Simulation summary

1. tetragonal Sc2IrCo (P4/mmm, No. 123), Y atom occupying a Sc lattice site, on 1 of 16 sublattice sites: r2SCAN meta-GGA cell length a 4.540 Å, cell length c 3.182 Å, doped-site bond distance d_avg, averaged over the 8 nearest neighbours 2.830 Å, volumetric strain based on volume per atom 1.405 %
2. tetragonal CaZn2Sn2 (P4/nmm, No. 129): r2SCAN meta-GGA cell length a 4.540 Å, cell length c 11.31 Å
3. orthorhombic CsCrI3 (cesium chromium triiodide) (Pbcn, No. 60): DFT (PBEsol) cell length a 7.952 Å, b lattice parameter 13.83 Å, cell length c 6.693 Å
4. hexagonal HfPdGa (P-62c, No. 190): r2SCAN meta-GGA cell length a 7.160 Å, cell length c 6.908 Å [measured: a = 7.157, c = 6.894 Å (293 K, diffraction)]
5. NiBi2F8, 2D sheet: r2SCAN meta-GGA cell length a 3.490 Å, b lattice parameter 19.31 Å, out-of-plane distance between the outermost atoms 2.827 Å
6. ZrSnS3Se (P3m1), Sb substituting for Sn (site 1 of 2), 1 in 6: r²SCAN+D3(BJ) cell length a 3.699 Å, cell length c 24.03 Å, doped-site bond distance d_avg, averaged over the 6 nearest neighbours 2.633 Å, volumetric strain based on volume per atom 0.236 %
7. Na2CdSiSe4 (I-42m): r2SCAN meta-GGA cell length a 7.564 Å, cell length c 6.707 Å
8. rhombohedral MnFe2Ni2 (R-3m, No. 166), Cu atom occupying a Fe lattice site, on 1 of 14 sublattice sites: r2SCAN meta-GGA cell length a 4.104 Å, cell length c 12.22 Å, doped-site bond distance d_avg, averaged over the 8 nearest neighbours 2.457 Å, volumetric strain based on volume per atom 0.058 %